DFT results

Calculations on BaLaNiSbO6 (Cm) (at 8 GPa) with DFT-PBEsol yield a theoretical VBM–CBM gap of 0.49 eV.
Calculations on Y4FeRuCo2 (Pm) (+1.5% biaxial strain in the (010) plane) with DFT-PBEsol yield an atomic volume of 20.5 Å³ per atom.
With GLLB-SC, we obtain for C<sub>4</sub>Ga<sub>4</sub>Si (P6<sub>3</sub>mc) a m<sub>h</sub>* (harmonic average over directions) of 0.515 m_0.
Calculations on InPd<sub>4</sub> (Imma) (lattice fixed to that of Au<sub>4</sub>In) with DFT-HSE06 yield a theoretical VBM–CBM gap of 0.00 eV.
With DFT-PBEsol, we obtain for 4H-silicon carbide (P63mc starting geometry) a lowest optical-branch frequency at the BZ center (negative for an imaginary mode) of 188.4 cm-1, an ε<sub>∞</sub> (isotropic average) of 7.196, a polarization-averaged long-wavelength refractive index of 2.683 and a Δn (n<sub>e</sub> − n<sub>o</sub>) of 0.058. Experiment gives SiC (P63mc) an electronic permittivity of 6.78 (4-layer polytype, along c, fit to measured refractive indices) and a refractive index of 2.712 (4H). Experiment gives SiC (4-layer polytype, P63mc) a size of the birefringence of 0.0543 (doped, at 584 nm, interference fringes in a prism).
Calculations on PbNbO3 (Pm-3m) with DFT (LDA) yield a DOS within ~0.2 eV of E<sub>F</sub> of 0.407 states/eV per atom.
With DFT-PBEsol, we obtain for KLaO<sub>6</sub>TiZr (F-43m) an atomic volume of 12.8 Å³ per atom.
With DFT-r2SCAN, we obtain for C<sub>3</sub>Nb<sub>2</sub>W<sub>2</sub> (C2/m) a lattice constant a of 10.15 angstrom, a lattice parameter b of 3.095 angstrom, a unit-cell parameter c of 5.388 angstrom, a crystallographic density D<sub>x</sub> of 11.69 g cm⁻³, an average nearest-neighbor distance ⟨d<sub>NN</sub>⟩ of 2.146 angstrom and a cell angle beta (conventional cell) of 98.49 °.
With DFT-PBEsol, we obtain for Ti3Co4 (I4/mmm) a net magnetic moment μ of 0.65 Bohr magnetons per atom.
With SCAN0, we obtain for Li2GeTe3 (Imm2) (remark: doubtful) a theoretical VBM–CBM gap of 1.39 eV.
Calculations on Co<sub>3</sub>Pd (Pmmn) with TASK yield a net magnetic moment μ of 1.50 Bohr magnetons per atom.
With DFT-r2SCAN, we obtain for magnesium metagermanate (R3) ((0001)-plane biaxial strain: -2.4%) an average electron effective mass of 0.35 m_0.